PBE0 gives B20 RuSi (remark: doubtful: the step to a band edge, which was taken from another method's bands, may not hold here) a calculated E$_g$ (direct) of 1.526 eV. Measurements on it find a band gap of 0.26 eV (electrical transport).